DFT results

r2SCAN run on MgHgZnP2 in I41/acd, (001) surface finished: surface formation energy = 0.52 J/m2
r2SCAN run on B4HoRu2Y in #26 finished: mass per unit volume = 8.39 g/cc, ΔE vs. competing phases = 2 meV per atom, electronic density of states at the Fermi level N(EF) = 0.62 per eV per atom
G0W0@r²SCAN run on MgN2Ta in #194 finished: τe at 2 eV (G₀W₀) = 1.0 fs, inelastic mean free path (IMFP) of 2 eV electrons from G₀W₀ = 0.5 nm, inelastic mean free path (IMFP) of 5 eV electrons from G₀W₀ = 0.6 nm, quasihole lifetime at 2 eV from one-shot GW = 5.8 fs, G0W0 hole inelastic mean free path at 2 eV = 1.5 nm
r2SCAN run on FeSn in #123 finished: average volume per atom = 16.6 Å³ per atom; vs measured: FeSn (P6/mmm): volume = 18.15 Å³/atom (diffraction)
r2SCAN run on As5Sn2 in #2 (remark: without scattering by electrons; metallic, and in good metals electrons carry most of the heat; the lattice part leaves out scattering by electrons, so may be too high) finished: r2SCAN-BTE κl ∥ a at 300 K = 1.50 W/mK, κL along b at 300 K (r2SCAN, phonon BTE) = 3.12 W/mK, r2SCAN BTE lattice thermal conductivity along c at 300 K = 3.09 W/mK, direction-averaged phonon thermal conductivity of the isotopically pure crystal at 300 K from the Boltzmann transport equation with r2SCAN = 2.67 W/mK, κL along the highest-κ direction at 300 K (r2SCAN, BTE) = 3.67 W/mK
r²SCAN+rVV10 run on B4Ir4Tb in #86 finished: shear modulus G = 65 GPa, Young's modulus = 180 GPa
DD-r²SCANH with spin-orbit coupling run on GeO4Ti in #65 finished: computed band gap Eg = 3.39 eV
r2SCAN run on pyrochlore O7Ti2Y2 finished: mass per unit volume = 4.98 g/cc, ΔE vs. competing phases = 9 meV per atom, cohesive energy = 7.05 eV atom⁻¹; vs measured: density = 5030 kg/m³